1. HfSn4S6Se4 (P3m1): r²SCAN+D3(BJ) ΔHf -0.75 eV/atom
2. TiCuGa2 (P4/mmm): PET-OMAD-S (machine-learned potential) ΔHf -0.41 eV/atom
3. BeMgSbH (No. 156): r2SCAN DOS within ~0.2 eV of EF 0.107 states/eV per atom
4. Sr2MnO2Cl2 (I4/mmm): HSE06 ΔHf -2.48 eV/atom
5. InC₃O₆H₃ (No. 160): DD-RSH-CAM calculated band gap Eg 6.43 eV
6. MoCaO₄ (No. 141): r2SCAN ρ_calc 3.696 g/cm3, nearest-neighbor distance averaged over all atoms 1.868 Å, a-axis length 7.374 Å, cell length c 6.611 Å, mean interatomic distance between molybdenum and its 4 nearest neighbouring atoms 1.769 Å; vs experimental value: MoCaO4 (phase not stated): density 4255 kg/m³ (single crystal, tetragonal 4/m)
7. RhV (No. 123), lattice fixed to that of VPt: WC DOS within ~0.2 eV of EF 1.210 states/eV per atom, mean magnitude of the group velocity on the Fermi surface 4.336 10⁵ m/s, largest local spin magnetic moment μ_spin 0.000 μ_B
8. NbFeSb (F-43m), -3% biaxial strain in the (001) plane, other dimensions held: r2SCAN nearest-neighbor distance averaged over all atoms 2.514 Å, shortest Nb–neighbor distance in the first coordination shell 2.514 Å, maximum first-shell bond length around niobium 2.514 Å
9. PbMn₃ (No. 99): PBEsol compression modulus 107 GPa
10. SnMg₇ (No. 225): r2SCAN electrical resistivity at 300 K 8.7 μΩ·cm
11. WTa₄ (No. 166), -3% uniaxial strain parallel to [11-20]: PBEsol (remark: without LO-TO splitting) highest-frequency Γ mode without LO–TO splitting 181 cm^-1
12. wurtzite GaP (No. 186), (11-20) in-plane biaxial strain of -0.75%: PBEsol on HSE06 bands + spin-orbit coupling hole mobility μh at room temperature (averaged over directions) 349.6 cm² V⁻¹ s⁻¹, hole mobility at room temperature averaged over directions in the strained plane 419.2 cm² V⁻¹ s⁻¹, μp normal to the strained plane at room temperature 210.4 cm² V⁻¹ s⁻¹; vs experimental value: unstrained GaP (F-43m): hole mobility 135 cm²/(V s) (295 K, Hall mobility)